Calculated properties

hybrid DFT (HSE06) predicts that orthorhombic silver aluminum sulfide (AgAlS2) in Ama2 has a calculated Eg of 1.24 eV. In the lab, AgAlS2 (I-42d) shows a band gap of 3.13 eV (single crystal, room-temperature gap). DFT (r2SCAN) predicts that trigonal Pb4Mg2Se5Te in P-3m1 has a hole effective mass (harmonic mean over directions) of 0.174 m_0. DFT (r2SCAN) predicts that orthorhombic intermetallic WMoRuCu in Pmm2 has a longest W–X distance (X = first-shell neighbor) of 2.759 Å. DFT (PBEsol) predicts that Ba2AlP2 in Cmc21 has a mean atomic volume of 29.2 Å³ per atom. hybrid DFT (HSE06) gives rhombohedral gallium aluminum phosphide (Ga4AlP5) in R3m a calculated minimum direct energy gap of 2.701 eV. DFT (PBEsol) gives Zn2GeO4 in I-42d a shear modulus (VRH average) of 37.17 GPa, a VRH Young's modulus of 100.3 GPa, an elastic tensor component C11 of 135.9 GPa, an elastic tensor component C12 of 98.77 GPa and an elastic tensor component C13 of 95.25 GPa. PET-OMat-S (machine-learned potential) predicts that orthorhombic iridium indium boride (Ir2InB) in Cmcm (-1% uniaxial deformation along [010]) has a total energy per atom referenced to zero strain of 1.079 meV atom⁻¹ and an axial stress under uniaxial loading (tensile positive) of -2.425 GPa. MACE-MPA-0 (machine-learned potential) predicts that monoclinic intermetallic Au3Ag6In2 in C2/m has a shear modulus (VRH average) of 20.67 GPa, a VRH Young's modulus of 57.35 GPa, a Hill-averaged Poisson ratio of 0.388, a longitudinal wave speed cL in a polycrystal of 3.079 km/s, a polycrystalline shear wave velocity of 1.319 km/s and a Debye temperature from elastic constants of 167.3 K. DFT (r2SCAN) gives tetragonal magnesium zinc carbide (MgZnC) in P4_222 a strong-absorption edge at α = 10 × 10⁴ cm⁻¹ of 2.192 eV, a reflectivity at 589 nm of 31.08 %, an index of refraction n for 589 nm light of 3.462, an Im(ñ) at 589 nm of 0.428, an index of refraction n for 193 nm light of 2.254 and an Im(ñ) at 193 nm of 2.400. HSE06+D3(BJ) predicts that orthorhombic C2H6Cl5TaS in Cmc2_1 (remark: doubtful: it includes the strain energy of another functional's geometry) has an E_f of -0.76 eV per atom. BEEF-vdW predicts that orthorhombic Sn3V3C4Ge2 in Pmm2 has an E_f of 0.46 eV per atom. PET-OMAD-S (machine-learned potential) gives InAlTe2 in I4/mcm (remark: without LO-TO splitting) a highest optical phonon frequency at Γ of 325 cm^-1. DFT (r2SCAN) predicts that monoclinic barium iridium oxide (Ba3IrO6) in C2/m has an E_f of -2.25 eV per atom. GW (G₀W₀@r²SCAN) gives monoclinic sodium gallium bromide (Na4GaBr5) in C2/m (in the unit cell of Na4GaI5) a calculated minimum direct energy gap of 5.658 eV. HSE06+D3(BJ) predicts that CuC2N3 in Cmcm (remark: doubtful) has a hole effective mass (harmonic mean over directions) of 1.055 m_0. hybrid DFT (HSE06) predicts that ULa2O6 in P-3m1 has a calculated minimum direct energy gap of 3.574 eV. DFT (r2SCAN) predicts that Ir5Ni in Amm2 (at 8 GPa) has a longest Ir–X distance (X = first-shell neighbor) of 2.760 Å and a (V − V0)/V0 of -2.157 %. PBEsol+DMFT gives tetragonal indium copper iron selenide (InCuFe2Se4) in I-42m a maximum PM-phase persistent d-shell moment of 3.002 Bohr magnetons and a maximum instantaneous local moment of a d shell of 3.113 Bohr magnetons. LDA+SOC predicts that tetragonal intermetallic Sc4CoAg3 in P4/mmm has a net magnetization of 0.00 μ_B/atom. rVV10 gives rhombohedral C4Cl3CoO4Si in R3 (pressurized to 1.5 GPa) a conduction-band effective mass of 2.99 m_0. PBE0 predicts that stibnite Sb2S3 has a calculated Eg of 2.58 eV. Experimentally, it has a band gap of 1.7 eV (orthorhombic, 300 K). r²SCAN+rVV10 predicts that monoclinic C6Cl4O2 in P2_1/c (under biaxial strain of -1.5% in the (001) plane) has a calculated minimum direct energy gap of 1.547 eV. SevenNet-l3i5 (machine-learned potential) predicts that rhombohedral magnesium gallium vanadium oxide (Mg2GaVO6) in R3 has a min. optical phonon freq. at Γ (imag. as negative) of 128.5 cm^-1. PBEsol0 gives orthorhombic cesium calcium iodide (CsCaI3) in Cmcm (in the unit cell of CsPbI3) a calculated minimum direct energy gap of 5.170 eV.